plattnerite (lead dioxide), +0.75% uniaxial strain along [100] by DFT (PBEsol) => strain-induced change in total energy 0.132 meV per atom, σ_uniaxial (tensile > 0) 0.413 GPa
ScZn2 (space group Fd-3m) by HSEsol => computed band gap 0.0 eV
PtAl5 (space group I4/mcm) by DFT (PBEsol) => volume per atom 17 Å^3/atom
MgCdSn₂P₄ (space group I4̄, tetragonal) by PET-OMat-S (machine-learned potential) => G_VRH 29.17 GPa, Hill-averaged Young's modulus 74.45 GPa, C11 81.29 GPa, C12 42.29 GPa, C13 43.36 GPa, C33 77.94 GPa
BiSbSTeSe (space group Cm), +2% biaxial strain in the (100) plane by PET-OMat-S+D3(BJ) (machine-learned potential) => strain-induced change in total energy 4.412 meV per atom, average of the two in-plane principal stresses (tension taken as positive) 1.241 GPa
Ba₂AuAs (space group Fm3̄m, cubic), on the lattice of Ba2AuSb by DFT (r2SCAN) (remark: without LO-TO splitting) => highest optical phonon frequency at Γ 78 1/cm
InZr₃ (space group I4/mmm, tetragonal) by DFT (PBEsol) => ρ(300 K) 47 micro-ohm cm
LiIn₄F₅ (space group I4/m, tetragonal) by r2SCAN+rVV10 => harmonic mean of the directional hole effective masses 1.014 m0
HfNb₂N (space group P4/nmm, tetragonal) by DFT (PBEsol) => bulk modulus B_0 210 GPa
KAg₂PO₃S (space group Cm, monoclinic) by GAM => average ε_∞ 4.072, static refractive index n(0) averaged over directions 2.018
BaHBr₂ (space group P2/m, monoclinic) by DFT (r2SCAN) => total (electronic + ionic) dielectric constant 8
InVO4 (space group Cmcm) by DFT-LDA => volume per atom 13 Å^3/atom [observed: volume = 13.53 Å³/atom (diffraction)]
ZrTiNb2N2 (space group Pm), on the lattice of ZrTiMo2N2 by WC => D(E) averaged from about 0.2 eV below to about 0.2 eV above E_F 0.422 states/eV per atom
GaIn6Sb2As5 (space group R3m) by HISS => computed band gap 0.0 eV
Ca₂MgGa₃ (space group R3̄m, rhombohedral) by DFT (PBEsol) => bulk modulus B_0 48 GPa
calcium peroxide (space group Cmcm, orthorhombic), -3% biaxial strain in the (001) plane by GLLB-SC => computed band gap 5.3 eV